Crystal; Symmetry; Case; Theory; Remark; Computed band gap [eV]; expt.
monoclinic GeN8Sn5; No. 6; -; DFT-PBE; doubtful: the gap is so narrow that the bands may be crossed or inverted; 0.14; -
NaHS; -; (100) film, about 11 Å thick (on the ordered crystal's own axes); HSE06@PBE; -; 4.10; -
rhombohedral LaO2Rb; No. 166; (11-20) surface plane, film thickness 3.8 Å; AM05; doubtful; 3.07; -
In4O3Te3; Cm; (010) surface, 8.3 Å film; DFT (LDA); -; 0.72; -
In2BAlN4; I-4; (100) surface, 6.8 Å film; revPBE+D3(BJ); -; 0.00; -
monoclinic Al4Ti; No. 12; -; DFT (LDA); -; 0.00; -
monoclinic Cd3O4Zn; No. 12; -; DFT (r2SCAN); -; 0.29; Cd3O4Zn (alloy, Fm-3m): optical gap = 2.8 eV
LiAgAu2; F222; -; DFT (LDA); -; 0.00; -
beta-trigermanium tetranitride; -; (0001) surface plane, film thickness 6.2 Å; DFT-PBE; -; 1.07; -
rhombohedral AlGaNP; No. 160; (11-20) surface plane, film thickness 7.0 Å; PBE+D4; -; 0.68; -
trigonal Cu3ZnZr2; No. 164; -; DFT-PBEsol; -; 0.00; -
zinc-blende tin monocarbide; -; (110) surface plane, slab thickness 5.3 Å, H-passivated; HSE06@PBE; -; 3.06; -
wurtzite gallium mononitride; No. 186; (10-10) surface plane, film thickness 8.4 Å; PW91; -; 1.48; bulk GaN (P63mc): band gap = 3.4 eV (bulk)
hexagonal NbTiZr; No. 187; -; LAK; -; 0.00; -
monoclinic MoSSe3W; No. 8; nanosheet, 2-layer; GLLB-SC; -; 1.89; -
ZrO2; -; (001) film, about 14 Å thick; GLLB-SC; -; 6.18; -